With PBEsol+SOC, we obtain for CrNi2Ga (P4/mmm) a computed bandgap energy of 0.00 eV.
With HSE06 hybrid DFT, we obtain for LaAlTiO5 (C2/c) a computed bandgap energy of 5.13 eV.
Calculations on anti-CdCl2-type Y2C with HSEsol yield a computed bandgap energy of 0.00 eV. Experimentally, it has a band gap of 0 eV (metallic, no gap).
Calculations on CrN (P63mc) with TPSS yield a computed bandgap energy of 0.00 eV.
With PBEsol+DMFT, we obtain for Fe6NiPtN2 (I4/mmm) a computed bandgap energy of 0.00 eV.
Calculations on Cu2InBi (Pmm2) with HSE06 hybrid DFT yield a computed bandgap energy of 0.00 eV.
Calculations on alpha-PbO2-type SiO2 with optB86b-vdW+U yield a computed bandgap energy of 5.56 eV. In experiments on SiO2 (quartz, P3121), the band gap is 9.0 eV (approximate).
With HSE06 hybrid DFT, we obtain for Pb4Hf3RuO12 (P4/mmm) a computed bandgap energy of 0.00 eV.
With HSE12s, we obtain for Ti3IrN (Pm-3m) a computed bandgap energy of 0.00 eV.
Calculations on MoAs2 (Cmc21) with r2SCAN meta-GGA yield a computed bandgap energy of 0.00 eV. In the lab, MoAs2 (C2/m) shows a band gap of 0 eV (a metal, no gap).
With HSE03, we obtain for NbAs (I41md) ([100], [001] shear strain component = +2.25%) a computed bandgap energy of 0.00 eV. When unstrained NbAs (I41md) is measured, the band gap is 0 eV (a metal, no gap).
With HSE06 hybrid DFT, we obtain for Pt4Ag3Sn (I4/mmm) (-1.2% biaxial strain in the (110) plane) a computed bandgap energy of 0.00 eV.